{"compound": "Na2SO3", "space_group": "P-3, No. 147", "method": "PBE", "average volume per atom [A^3/atom]": 13.8, "experiment": "volume 13.10 Å³/atom (diffraction)"}
{"compound": "1T-NiTe2", "method": "PBE+U", "average volume per atom [A^3/atom]": 27.4, "experiment": "volume 22.94 Å³/atom (diffraction)"}
{"compound": "CsTi3Bi5", "space_group": "P6/mmm", "method": "revPBE+D3", "average volume per atom [A^3/atom]": 28.5}
{"compound": "post-perovskite IrCaO3", "method": "r2SCANh", "average volume per atom [A^3/atom]": 11.2, "experiment": "volume 11.31 Å³/atom (293 K, diffraction)"}
{"compound": "Zr2Ba3S7", "space_group": "P42/mnm, No. 136", "method": "r2SCAN+D3", "average volume per atom [A^3/atom]": 26.6, "experiment": "volume 26.32 Å³/atom (153 K, diffraction)"}
{"compound": "K4Si23 clathrate", "method": "HSE06+D3", "average volume per atom [A^3/atom]": 19.4, "experiment": "volume 20.24 Å³/atom (diffraction)"}
{"compound": "PbVO5SeF", "space_group": "Pbca, No. 61", "method": "AM05", "average volume per atom [A^3/atom]": 14.8, "experiment": "volume 14.46 Å³/atom (293 K, diffraction)"}
{"compound": "FeGe2", "space_group": "I4/mcm, No. 140", "method": "revTPSS", "average volume per atom [A^3/atom]": 13.7}
{"compound": "K2Mo2O7", "space_group": "P-1", "method": "PBE0", "average volume per atom [A^3/atom]": 16.5, "experiment": "volume 15.79 Å³/atom (diffraction)"}
{"compound": "C15 Cr2Zr", "method": "HSE06+D3", "average volume per atom [A^3/atom]": 17.3, "experiment": "volume 15.65 Å³/atom (diffraction)"}
{"compound": "tetragonal BiOCl", "method": "HSEsol", "average volume per atom [A^3/atom]": 18.4, "experiment": "volume 18.52 Å³/atom (diffraction)"}
{"compound": "Sn5Ba", "space_group": "P6/mmm, No. 191", "method": "HSEsol", "average volume per atom [A^3/atom]": 28.7}
{"compound": "UO2", "space_group": "Fm-3m", "method": "LDA", "average volume per atom [A^3/atom]": 12.5, "experiment": "volume 13.63 Å³/atom (diffraction)"}
{"compound": "IrHo", "space_group": "Pm-3m, No. 221", "method": "r2SCAN", "average volume per atom [A^3/atom]": 19.4, "experiment": "volume 19.36 Å³/atom (diffraction)"}
{"compound": "Cs2SO4", "space_group": "Pnma", "method": "r2SCAN+D4", "average volume per atom [A^3/atom]": 20.0, "experiment": "volume 20.00 Å³/atom (diffraction)"}
{"compound": "Al5Co2", "space_group": "P63/mmc, No. 194", "method": "vdW-DF3-opt2", "average volume per atom [A^3/atom]": 13.6, "experiment": "volume 13.67 Å³/atom (diffraction)"}